First-principles data

A (0001) thin film of TaGe<sub>2</sub> (around 9 angstroms thick, outermost germanium swapped out for aluminum) was studied in DFT-PBE, where its DOS within ~0.2 eV of E<sub>F</sub> equals 0.625 states/eV per atom. Within DFT-PBE, YInGa2O6 in R3 is found to have a calculated band gap of 2.47 eV. Within PET-OMat-S (machine-learned potential), a V<sub>Pd</sub>[0] center in FePd in P6<sub>3</sub>/mmc (36-atom supercell, Fe-rich conditions) is found to have a formation energy of 1.78 eV. An Al<sub>Ru</sub>[0] center in RuAl<sub>2</sub> in I4/mmm (27-atom supercell, Al-rich conditions) was studied in DFT-PBE (remark: doubtful: it includes the strain energy of another functional's geometry), where its formation energy equals 0.72 eV. A (110)-oriented surface of NiW in P4/mmm (11.2 Å thick film) was studied in DFT-PBEsol, where its surface formation energy equals 3.07 J/m^2. As measured, InGaO3 (P63/mmc) has a volume of 11.42 Å³/atom (diffraction). Within MACE-MPA-0 (machine-learned potential), InGaO<sub>3</sub> in R3c is found to have a mean atomic volume of 11.4 A^3/atom. A two-dimensional (2D) nanosheet of SbAsO<sub>4</sub> in P2<sub>1</sub>/m (2L) was studied in r2SCAN+D3(BJ), where its average nearest-neighbour interatomic distance equals 1.746 Å, its thickness between the outermost atoms equals 8.728 Å and its mean spacing of neighbouring layers equals 5.372 Å. ZrTiNbN<sub>3</sub> in C2 was studied in DFT (LDA), where its DOS within ~0.4 eV of E<sub>F</sub> equals 0.411 states/eV per atom. Within WC, a (110)-oriented surface of Hf<sub>2</sub>Au in I4/mmm (4.5 Å thick film) is found to have a DOS within ~0.2 eV of E<sub>F</sub> of 1.585 states/eV per atom. In experiments on SrCaSi (Pnma), a = 8.108, b = 4.944, c = 9.17 Å (diffraction, on the paper's own axes). Within DFT (r2SCAN), SrCaSi in Pnma is found to have a unit-cell edge length a of 8.100 Å, a length of lattice vector b of 4.939 Å and a lattice constant c of 9.105 Å. Li<sub>3</sub>Mg<sub>5</sub> in Im-3m was studied in r2SCAN+D3(BJ), where its B<sub>0</sub> equals 32 GPa. ordered Ta<sub>0.5</sub>Nb<sub>0.5</sub>N in Imm2 was studied in DFT (r2SCAN), where its unit-cell edge length a equals 2.945 Å, its length of lattice vector b equals 11.52 Å and its lattice constant c equals 5.101 Å. Within DFT-PBE, a V<sub>Fe</sub>[0] center (next to 10 Fe and 4 Pt) in Fe<sub>6</sub>PtNi in P4/mmm (32 atoms per supercell, pure elements as reference) is found to have a formation energy of 1.66 eV. A (001)-oriented surface of γ-LiAlO<sub>2</sub> (7.9 Å thick film) was studied in DFT-PBE, where its electron affinity χ equals 2.53 eV. Within MACE-MPA-0 (machine-learned potential), ordered K<sub>1.5</sub>Na<sub>0.5</sub>TeO<sub>4</sub> in P-3m1 is found to have an elastic stiffness c44 of 8.99 GPa, a largest normal-mode wavenumber at the simulation cell's Brillouin-zone center of 793.4 cm-1, a VRH Poisson's ratio of 0.292, a longitudinal wave speed c<sub>L</sub> in a polycrystal of 3.757 km s⁻¹, an aggregate shear-wave velocity V<sub>S</sub> of 2.038 km s⁻¹ and a Debye temperature from elastic constants of 254.9 K. A (100)-oriented surface of NiZrP<sub>2</sub> in P4/nmm (7.2 Å thick film) was studied in DFT-PBE, where its average nearest-neighbour interatomic distance equals 2.392 Å, its slab thickness d between the centres of the outermost atoms equals 5.707 Å and its minimum interatomic distance equals 2.152 Å. ordered Hf<sub>0.5</sub>Zr<sub>0.5</sub>N in P-6m2 was studied in MACE-MPA-0 (machine-learned potential), where its formation energy from the elements equals -1.75 eV/atom. Within DFT-PBE, a V<sub>Cl</sub>[0] center in Sr<sub>2</sub>NCl in R-3m (+1% biaxial (0001) strain, 28-atom supercell, elemental reference states) (remark: doubtful: it includes the strain energy of another functional's geometry) is found to have a formation energy of 4.57 eV. Within revPBE, a (010)-oriented surface of InGa<sub>2</sub>P<sub>3</sub> in Imm2 (11.8 Å thick film) (remark: doubtful: it includes the strain energy of another functional's geometry) is found to have a surface formation energy of 0.59 J/m^2. ordered In<sub>0.25</sub>Ga<sub>0.25</sub>Al<sub>0.5</sub>Sb in Cm was studied in DFT-PBEsol, where its B<sub>0</sub> equals 50 GPa. Within DFT-PBE, P substituting for Ge (next to 1 Ge and 3 Sn) in SnSi2Ge3 in P3m1 (1 in 12) is found to have a substitutional energy of 0.04 eV. A two-dimensional (2D) nanosheet of MoSeS in C2/m (2L) was studied in r2SCAN+D3(BJ), where its ionization energy equals 5.44 eV. As measured, Nb (Im-3m) has a mean surface energy of 2.1 J/m² (high temperature, printed temperature unit doubtful). Within SevenNet-l3i5 (machine-learned potential), the (110) surface of Nb in Im-3m (13.9 Å film) is found to have a surface formation energy of 1.98 J/m^2. Within DFT-PBEsol, the (001) surface of LiSbS2 in C2/c (10.9 Å film) is found to have an average nearest-neighbour interatomic distance of 2.484 Å, a slab thickness d between the centres of the outermost atoms of 8.438 Å and a minimum interatomic distance of 2.401 Å. The (010) surface of Nb2AsP in Pc (14.3 Å film) was studied in DFT (r2SCAN), where its electron affinity χ equals 3.95 eV. Within DFT-PBEsol, a neutral Al vacancy (site 5 of 5) in WMoAl10 in P312 (36-atom cell) is found to have a mean outward relaxation of the nearest neighbours around the defect of -0.028 Å and a maximum host-atom displacement Δr<sub>max</sub> of 0.144 Å. A V<sub>Be</sub>[0] center in SiS2-type BeBr<sub>2</sub> (30-atom supercell) was studied in r2SCAN+D3(BJ), where its calculated widest DOS gap near the Fermi level E<sub>F</sub> equals 5.011 eV and its calculated HOMO-LUMO energy gap ΔE<sub>HL</sub> equals 0.000 eV. When Ta2O5 (β, orthorhombic) is measured, the formation enthalpy is -2045.3 kJ/mol. Ta<sub>2</sub>O<sub>5</sub> in Pmmn was studied in LAK (remark: doubtful: it includes the strain energy of another functional's geometry), where its formation energy from the elements equals -3.21 eV/atom. Within DFT-PBEsol, Ba<sub>2</sub>Ca<sub>5</sub> in C2/m is found to have a mean atomic volume of 45.2 A^3/atom. TaW<sub>2</sub>MoS<sub>8</sub> in Pmm2 was studied in r2SCAN+D3(BJ), where its DOS within ~0.4 eV of E<sub>F</sub> equals 0.199 states/eV per atom. Within DFT-PBE, a (110) thin film of CuGaAl (around 8 angstroms thick, outermost aluminum swapped out for zinc) is found to have a DOS within ~0.2 eV of E<sub>F</sub> of 0.316 states/eV per atom. Within r2SCAN+D3(BJ), a two-dimensional (2D) nanosheet of ordered In<sub>0.5</sub>Ga<sub>0.5</sub>Se in P6<sub>3</sub>mc (layer number N = 1) (remark: doubtful) is found to have an electron affinity χ of 4.33 eV.